Computed values

crystal & space group & case & method & computed smallest valence-to-conduction band gap at the same k-point [eV] & measured \\
\hline
InCl & Fm-3m & - & GW (G0W0 from LDA) & 2.599 & - \\
InTlS$_{2}$-II & - & - & HSE06 & 1.838 & InTlS2 (monoclinic layered, C2/c): smallest direct gap = 2.28 eV (300 K, optical measurements) \\
tetragonal MgH$_{2}$ & - & at a pressure of 2.5 GPa & HSE06@PBE & 5.941 & - \\
cubic diamond (C) & - & - & GW (G0W0 from LDA) & 7.366 & smallest direct gap = 7.5 eV (diamond, approximate) \\
wurtzite MgSe & P63mc & - & GW (G0W0 from PBEsol) & 4.098 & MgSe (zinc blende, F-43m): band gap = 4.05 eV (300 K) \\
rock-salt ScN & Fm-3m & - & r2SCAN+rVV10 & 1.274 & smallest direct gap = 2.1 eV (rock-salt) \\
MgO & Fm-3m & -1.6% uniaxial strain along [001] & PBE & 4.822 & unstrained MgO (cubic, Fm-3m): band gap = 7.5 eV \\
antifluorite Mg$_{2}$Si & - & +2% [111] uniaxial strain & RPBE & 1.647 & unstrained Mg2Si (fluorite, Fm-3m): smallest direct gap = 2.1 eV (Γ15 to Γ1 transition, from optical spectra) \\
ZnMgSe$_{2}$ & R3m & - & r2SCAN+D3(BJ) & 2.261 & - \\
Al$_{3}$GaAs$_{4}$ & R3m & - & HSE06+D3(BJ) & 2.107 & Ga0.25Al0.75As (alloy, F-43m): smallest direct gap = 2.42 eV (300 K, Schottky barrier photoresponse) \\
zinc-blende BeS & F-43m & at 3 GPa & PBEsol & 5.530 & - \\
zinc-blende InP & F-43m & -1.5% [111] uniaxial strain, lateral dimensions fixed & HSE06 & 1.342 & unstrained InP (cubic (-43m), F-43m): band gap = 1.35 eV \\
NaYSe2 & R-3m & -1.6% biaxial strain in the (0001) plane & r²SCAN & 3.043 & - \\
AlGaN$_{2}$ & R3m & - & PBE+D2 & 2.585 & - \\
wurtzite AlN & - & - & RPBE & 4.165 & band gap = 6.28 eV (wurtzite, 300 K) \\
tetragonal SiS$_{2}$ & I-42d & -4.5% (001) biaxial strain, out-of-plane dimension fixed & HSE06@PBE & 3.486 & - \\
zinc-blende BSb & - & - & PBEsol & 2.648 & - \\
rutile ZnF$_{2}$ & - & at a pressure of 3 GPa & HSE06@PBE & 6.159 & ZnF2 (P42/mnm) at ambient pressure: band gap = 7.0 eV \\
AlH$_{3}$ & R-3c & - & PBE0 & 4.604 & optical gap = 3.72 eV (powder, UV-vis diffuse reflectance absorption edge) \\
zinc-blende AlAs & - & at a pressure of 2 GPa & WC & 2.056 & AlAs (cubic, F-43m) at ambient pressure: smallest direct gap = 2.95 eV \\
rutile MgF2 & P42/mnm & at 4 GPa & GLLB-SC & 12.88 & MgF2 (P42/mnm) at ambient pressure: band gap = 12.0 eV \\
GeSi$_{3}$ & P-4m2 & [110], [001] shear strain component = +3% & HSE06 & 1.275 & - \\
antifluorite Li$_{2}$Se & - & - & HSE06@PBE & 4.419 & - \\
PtS & P42/mmc & - & TPSS & 0.498 & optical gap = 0.8 eV (300 K, direct) \\
AlSc$_{2}$N$_{3}$ & P-3m1 & (10-10)-plane biaxial strain: +3% & PBE0 & 3.634 & - \\
SnGeO$_{4}$ & Cmmm & - & PBE0@PBE & 3.506 & - \\
SrAs$_{2}$O$_{6}$ & P-31m & - & HSE06@PBE & 5.603 & - \\
NaSbF6 & Fm-3m & -1.5% uniaxial strain along [111] & r²SCAN & 6.106 & - \\
zinc-blende SiGe & F-43m & -0.8% biaxial strain in the (001) plane & GW (G0W0 from PBE) & 2.545 & - \\
anatase TiO2 & I41/amd & - & HSEsol & 3.860 & smallest direct gap = 3.5 eV (anatase) \\
xenotime YPO$_{4}$ & - & - & PW91 & 5.816 & band gap = 8.1 eV \\
sinoite (Si$_{2}$N$_{2}$O) & - & - & revPBE & 5.279 & - \\